Compound & Symmetry & Case & Theory & Remark & Result & observed \\
\hline
In$_{3}$AlN$_{3}$As & P3m1 & - & DFT (PBEsol) & - & E$_{f}$ -0.15 eV atom⁻¹ & - \\
PbZrO$_{3}$ & Amm2 & uniaxial strain ∥ [001]: +1.5% & DFT (PBEsol) & - & hole effective mass m$_{h}$* harmonically averaged over directions 0.585 m₀; E$_{strain}$ 1.345 meV per atom; uniaxial stress σ (positive in tension) 1.971 GPa & - \\
NpGa$_{6}$ & P4/mmm & - & hybrid DFT (HSE06) & doubtful: differences from other cells or methods may come from unequal k-meshes, smearings or other settings & max. atomic spin moment m$_{s}$ 4.964 μB & - \\
VTe & Cmcm & ε$_{biax}$ = +1% in the (001) plane & DFT (PBEsol) & - & volume 20.7 Å^3/atom & unstrained VTe (P63/mmc): volume 20.61 Å³/atom (diffraction) \\
HfZr$_{3}$O$_{8}$ & P$\bar{4}$m2 & - & DFT (PBEsol) & - & electron band mass 0.81 m₀ & - \\
Au7Cu2In2 & C2/m & - & DFT (r2SCAN) & - & density of electronic states g(E) within roughly 0.4 eV on either side of the Fermi level 0.258 states/eV per atom & - \\
IrMn$_{8}$ & I4/mmm & keeping the IrNi$_{8}$ lattice & optB88-vdW & - & density of electronic states g(E) within roughly 0.2 eV on either side of the Fermi level 1.491 states/eV per atom & - \\
Sn & C2/m & - & DFT (r2SCAN) & doubtful: the gap is so narrow that the bands may be crossed or inverted & computed band gap 0.04 eV & Sn (α (gray tin), Fd-3m): band gap 0.0 eV (zero-gap) \\
Pb2TcO4 & I4/mmm & - & MACE-MPA-0 (machine-learned potential) & - & wavenumber of the lowest-lying optical phonon at the Brillouin zone centre (negative if imaginary) -83.38 cm^-1 & - \\
Sr2IrO4 & P4/mmm & -1% biaxial strain in the (100) plane & DFT (PBEsol) & - & volume 15.4 Å^3/atom & unstrained Sr2IrO4 (I41/acd): volume 13.89 Å³/atom (diffraction) \\
Mg$_{2}$TaN$_{3}$ & C2/c & uniaxial strain ∥ [010]: -1.5% & DFT-LDA & - & electron band mass 0.57 m₀ & - \\
WMg$_{6}$ & Fm$\bar{3}$m & - & DFT (PBEsol) & - & ν$_{VRH}$ 0.293; isotropic aggregate V$_{P}$ 5.032 km s⁻¹; polycrystalline shear wave velocity 2.721 km s⁻¹; Debye temperature from elastic constants 324.8 K & - \\
Mo$_{2}$WRu$_{4}$Co & C2/m & - & PET-OMat-S (machine-learned potential) & - & volume 14.2 Å^3/atom & - \\
Nb$_{3}$Co$_{3}$GeSi$_{2}$ & P$\bar{6}$ & - & PET-OMat-S (machine-learned potential) & - & elastic stiffness c44 124.9 GPa; ν$_{VRH}$ 0.297; isotropic aggregate V$_{P}$ 6.356 km s⁻¹; polycrystalline shear wave velocity 3.415 km s⁻¹; Debye temperature from elastic constants 472.8 K & - \\
TiCo$_{4}$Ge$_{3}$ & I4/mmm & - & AM05 & - & density of electronic states g(E) within roughly 0.2 eV on either side of the Fermi level 0.959 states/eV per atom; spin polarization ratio near the Fermi energy -48.88 %; max. atomic spin moment m$_{s}$ 0.573 μB & - \\
IrCoNi$_{2}$Al$_{4}$ & Pmm2 & - & PBEsol+DMFT & - & maximum dynamically screened moment of a d shell in the paramagnetic state 0.227 μB; largest instantaneous d-electron local moment 1.342 μB; quasiparticle mass enhancement 1/Z 1.276 & - \\
KInCl3 & R3 & - & PET-MAD-S 1.6+D3(BJ) (machine-learned potential) & - & compression modulus 20 GPa & - \\
NaLa2TaO6 & P21/c & +2.4% biaxial strain in the (100) plane & DFT (r2SCAN) & - & volume 14.3 Å^3/atom & - \\
PdNi3Au3In3 & P3m1 & - & DFT (r2SCAN) & - & volume 17.3 Å^3/atom & - \\
Zr$_{3}$Ta$_{5}$Si$_{8}$ & Pm & - & hybrid DFT (HSE06) & - & computed band gap 0.00 eV & - \\
C$_{6}$H$_{8}$N$_{10}$O$_{10}$ & P$\bar{1}$ & ε$_{biax}$ = -0.8% in the (010) plane & r²SCAN+D3(BJ) & - & volume 9.8 Å^3/atom & unstrained C6H8N10O10 (P-1): volume 10.11 Å³/atom (173 K, diffraction) \\
MnNi5Fe2 & I4/mmm & -2% biaxial strain in the (001) plane & DFT (PBEsol) & - & volume 10.6 Å^3/atom & - \\
Cs2SnH5F & I4mm & on the lattice of Rb2SnH5F & DFT (PBEsol) & - & optical transition energy (median) 7.590 eV & - \\
orthorhombic CaZrO$_{3}$ & - & uniaxial strain ∥ [010]: -0.8% & DFT (r2SCAN) & - & distance from O to its farthest first-shell neighbor 2.449 angstrom; avg. transverse strain ε$_{T}$ 0.179 % & - \\